crystal	symmetry	case	functional	remark	result	experiment
NiAs-type MgTe	P63/mmc	Si incorporated on the Te sublattice, substituted fraction x = 1/24	r2SCAN+SOC	-	calculated widest band gap in the vicinity of the Fermi level 0.470 eV; calculated ε(lowest unoccupied) − ε(highest occupied) 0.470 eV	undoped MgTe (phase not stated): band gap = 3.5 eV (approximate)
Al4In4As5Sb3	Cm	P incorporated on the As sublattice (site 3 of 5), substituted fraction x = 1/10	GW (G0W0@r2SCAN)	-	calculated widest band gap in the vicinity of the Fermi level 0.895 eV; calculated ε(lowest unoccupied) − ε(highest occupied) 0.895 eV	-
Sr2Sb2O2S3	C2/m	neutral Sb interstitial, 27-atom cell	HSE	-	calculated widest band gap in the vicinity of the Fermi level 0.475 eV; calculated ε(lowest unoccupied) − ε(highest occupied) 0.475 eV; net spin magnetisation per cell 1 Bohr magnetons; maximum atom-resolved spin moment 0.147 Bohr magnetons	undoped Sr2Sb2O2S3 (P21/c): band gap = 2.44 eV (powder, diffuse reflectance)
Cd2ZnS2Se	Cm	-	rev-vdW-DF2	-	calculated widest band gap in the vicinity of the Fermi level 0.729 eV; calculated ε(lowest unoccupied) − ε(highest occupied) 0.729 eV	-
Zr3PbO7	P21/m	F incorporated on the O sublattice (site 6 of 7), substituted fraction x = 1/28	HSE	-	calculated widest band gap in the vicinity of the Fermi level 2.721 eV; calculated ε(lowest unoccupied) − ε(highest occupied) 1.090 eV; net spin magnetisation per cell 1 Bohr magnetons; maximum atom-resolved spin moment 0.102 Bohr magnetons	-
NiCs2Cl5	I4mm	neutral Cs vacancy, periodic cell with 32 atoms	HSE	doubtful: the run may have ended in a false, metastable or unconverged electronic or spin state	calculated widest band gap in the vicinity of the Fermi level 1.500 eV; calculated ε(lowest unoccupied) − ε(highest occupied) 0.000 eV; maximum atom-resolved spin moment 0.977 Bohr magnetons	-
Sn2Pt2NbSc	Pmn21	neutral Sc vacancy, periodic cell with 24 atoms	MS1	-	calculated widest band gap in the vicinity of the Fermi level 0.305 eV; calculated ε(lowest unoccupied) − ε(highest occupied) 0.000 eV	-
alpha-Ga2O3	-	Hf incorporated on the Ga sublattice, 25% Hf doping	mBJ	-	calculated widest band gap in the vicinity of the Fermi level 3.056 eV; calculated ε(lowest unoccupied) − ε(highest occupied) 0.175 eV	undoped Ga2O3 (α, corundum, R-3c): band gap = 5.1 eV
UNaO3	Pnma	Cl incorporated on the O sublattice (4-fold site), substituted fraction x = 1/24	r²SCAN	-	calculated widest band gap in the vicinity of the Fermi level 1.063 eV; calculated ε(lowest unoccupied) − ε(highest occupied) 0.000 eV	-
KH4MnO2Cl3	P-1	-	r2SCAN0	-	calculated widest band gap in the vicinity of the Fermi level 6.201 eV; calculated ε(lowest unoccupied) − ε(highest occupied) 6.201 eV; maximum atom-resolved spin moment 4.620 Bohr magnetons	-
LiNaSiH6	P312	neutral H vacancy, periodic cell with 72 atoms	evGW@r2SCAN	doubtful	calculated widest band gap in the vicinity of the Fermi level 2.741 eV	-
α-SnS	-	-	PBE0-1/3	-	calculated widest band gap in the vicinity of the Fermi level 2.350 eV; calculated ε(lowest unoccupied) − ε(highest occupied) 2.350 eV	band gap = 1.1 eV (herzenbergite, indirect)